Calculated properties

OsSn [P213], temperature: 300, grain: 50, mass of: Os, mass: 101.1 by Boltzmann equation in r2SCAN, with Os's mass set to 101.1 -> share of the lattice thermal conductivity that is tunnelling between modes at 300 K by the Boltzmann equation in r2SCAN, with one element's mass changed 3.73 %, share of the heat-carrying phonons' scattering that is by four-phonon collisions at 300 K by the Boltzmann equation in r2SCAN, with one element's mass changed 4.8 %, free path beyond which half of the heat is carried at 300 K by the Boltzmann equation in r2SCAN, with one element's mass changed 17.2 nm, lattice thermal conductivity along a at 300 K by the Boltzmann equation in r2SCAN, with one element's mass changed 4.43 W/(m K), lattice thermal conductivity along b at 300 K by the Boltzmann equation in r2SCAN, with one element's mass changed 4.43 W/(m K), lattice thermal conductivity along c at 300 K by the Boltzmann equation in r2SCAN, with one element's mass changed 4.43 W/(m K)
Zn3BeS4 [I-42m] by DFT (r2SCAN) -> volume 18 Å³/atom
Cu3ScSe3 [R-3], gap: HSE06, wavelength: 589, thickness: 500 by r2SCAN with independent particles and HSE06's gap -> spread of the onset of absorption between polarisations 0.13 eV, absorption coefficient at 589 nm 9.85 per μm, limiting solar efficiency of a film 500 nm thick 20.3 %, electronic permittivity by independent particles 9.96
Mg6SeS5 [C2/m] by Boltzmann equation in the hybrid HSE06 -> ratio of the lattice thermal conductivity in HSE06 at 300 K in the best direction to that in the worst 1.16, lattice thermal conductivity in HSE06 at 300 K in the worst direction 5.48 W/(m K), mean width of the phonons, as a share of their frequency, in HSE06 at 300 K 2.0 %, mean lattice thermal conductivity at 300 K by the Boltzmann equation in HSE06 5.83 W/(m K)
Sc6Se2S [P2_1/c] by linear response in r2SCAN -> electron-phonon coupling λ 0.35
chalcopyrite MgGeP2 by DFT (r2SCAN) -> lattice thermal conductivity in its best direction at 300 K by the Boltzmann equation in r2SCAN 25.84 W/(m K)
Ca3TeO6 [R-3] by DFT (r2SCAN) -> lattice thermal conductivity along a at 300 K by the Boltzmann equation in r2SCAN 9.14 W/(m K), lattice thermal conductivity along b at 300 K by the Boltzmann equation in r2SCAN 9.14 W/(m K), lattice thermal conductivity along c at 300 K by the Boltzmann equation in r2SCAN 8.50 W/(m K), free path beyond which half of the heat is carried at 300 K by the Boltzmann equation in r2SCAN 61.5 nm, mean lattice thermal conductivity with one isotope of each element at 300 K by the Boltzmann equation in r2SCAN 9.00 W/(m K), share of the heat-carrying phonons' scattering that is by four-phonon collisions at 300 K by the Boltzmann equation in r2SCAN 2.8 %
Ba3VO6 [Cmc2_1] by DFT (r2SCAN) -> bulk modulus 51 GPa
LiHf3N4 [I4/mmm] by G₀W₀@r2SCAN -> lifetime of electrons at 2 eV by G0W0 6.8 fs, inelastic mean free path of electrons at 2 eV by G0W0 5.8 nm, inelastic mean free path of electrons at 5 eV by G0W0 1.2 nm, lifetime of holes at 2 eV by G0W0 31.2 fs, inelastic mean free path of holes at 2 eV by G0W0 9.6 nm
Nb2PtTe6 [C2/m] by r2SCAN+rVV10 -> shear modulus 17 GPa, Young's modulus 43 GPa
MgIrIn2 [Cmcm] by DFT (r2SCAN) -> formation energy -0.3 eV/atom
CsSbTeO6 [Imma], temperature: 300 by Boltzmann equation in PET-MAD, on a structure that the potential relaxed and DFT didn't -> mean lattice thermal conductivity at 300 K by the Boltzmann equation in a learned potential 5.97 W/(m K), mean lattice thermal conductivity with one isotope of each element at 300 K by the Boltzmann equation in a learned potential 5.99 W/(m K), mean width of the phonons, as a share of their frequency, at 300 K by the Boltzmann equation in a learned potential 1.42 %, share of the lattice thermal conductivity that is tunnelling between modes at 300 K by the Boltzmann equation in a learned potential 6.37 %, share of the heat-carrying phonons' scattering that is by four-phonon collisions at 300 K by the Boltzmann equation in a learned potential 7.5 %, free path beyond which half of the heat is carried at 300 K by the Boltzmann equation in a learned potential 30.8 nm
Y7Pt2Se2 [Imm2] by r2SCAN+rVV10 -> shear modulus 35 GPa, Young's modulus 91 GPa
Y3Zr2N4 [P-3m1] by DFT (r2SCAN) -> width of the hyperbolic range of photon energy 0.00 eV, chroma C* 29, lightness L* 78, redness a* -9, yellowness b* 28, least plasma energy over polarisations 1.77 eV
LiScS2 [R-3m] by phonons at Γ and the response to a field (r2SCAN) -> static permittivity, as AMSET was given it 19.2, polar phonon's effective energy 50 meV
Pb4Zr3TiO12 [I4mm] by DFT (r2SCAN) -> formation energy -2.7 eV/atom
Re2N [P6_3/mmc] by DFT (PBEsol) -> magnetic moment 0.0 μB/atom
Bi2SiO5 [Cmc21] by DFT (r2SCAN) -> volume 14 Å³/atom
K5Bi2Sb2 [C2/m] by r2SCAN, from the Fermi surface -> mean plasma frequency 1.17 eV
La7PBr12 [R-3] by r2SCAN with spin-orbit coupling -> inversion energy by r2SCAN (negative if inverted) 0.06 eV
Ti5VC5 [C2/m] by DFT (r2SCAN) -> phonon-limited resistivity at 300 K along the best direction in r2SCAN 29.14 μΩ cm
(021) K3SbO4 surface [P2/c] by DFT (r2SCAN) -> surface energy 0.4 J/m2
ordered InAs0.25P0.75 [Amm2] by B3LYP -> formation energy -0.4 eV/atom
In2Si2O7 [C2/m] by Boltzmann equation in r2SCAN -> share of the lattice thermal conductivity that is tunnelling between modes at 300 K by the Boltzmann equation in r2SCAN 2.75 %, ratio of the best direction's lattice thermal conductivity to the worst's at 300 K by the Boltzmann equation in r2SCAN 1.35, lattice thermal conductivity in its worst direction at 300 K by the Boltzmann equation in r2SCAN 8.09 W/(m K), mean width of the phonons, as a share of their frequency, at 300 K by the Boltzmann equation in r2SCAN 1.64 %, mean lattice thermal conductivity at 300 K by the Boltzmann equation in r2SCAN 9.30 W/(m K), mean lattice thermal conductivity in r2SCAN at 300 K in grains of 20 nm 3.41 W/(m K)
pseudowollastonite-type BaGeO3 [C2/c] by DFT (r2SCAN) -> formation energy -2.5 eV/atom
Zn3(PO4)2 [C2/c] by BSE on r2SCAN -> linear dichroism of the P K edge 0.33 Mb, depth of the P K edge's first peak under the conduction band by the Bethe-Salpeter equation -0.7 eV
(213) AgAlCl4 surface [I-4] by r2SCAN+rVV10 (remark: perhaps lowered by a distortion) -> surface energy 0.2 J/m2
AcVO4 [I4_1/amd] by r2SCAN+rVV10 with the gap of HSE06, with independent particles -> film's extinction coefficient k at 193 nm 0.68, film's refractive index n at 193 nm 2.20
TiS [P-6m2] by r2SCAN+rVV10 -> volume 15 Å³/atom [measured: TiS (R-3m): volume = 14.86 Å³/atom (diffraction)]
(100) Nb3C surface [Pmmn] by DFT (r2SCAN) -> work function 4.4 eV
ZnAlON [P3m1], temperature: 300 by Boltzmann equation in r2SCAN -> mean lattice thermal conductivity in r2SCAN at 300 K 56.1 W/(m K), lattice thermal conductivity in its worst direction at 300 K by the Boltzmann equation in r2SCAN 44.72 W/(m K), ratio of the best direction's lattice thermal conductivity to the worst's at 300 K by the Boltzmann equation in r2SCAN 1.38, mean width of the phonons, as a share of their frequency, at 300 K by the Boltzmann equation in r2SCAN 0.55 %, share of the lattice thermal conductivity that is tunnelling between modes at 300 K by the Boltzmann equation in r2SCAN 0.12 %
SrCd2P2 [P-3m1] by hybrid DFT (HSE06) -> formation energy -0.7 eV/atom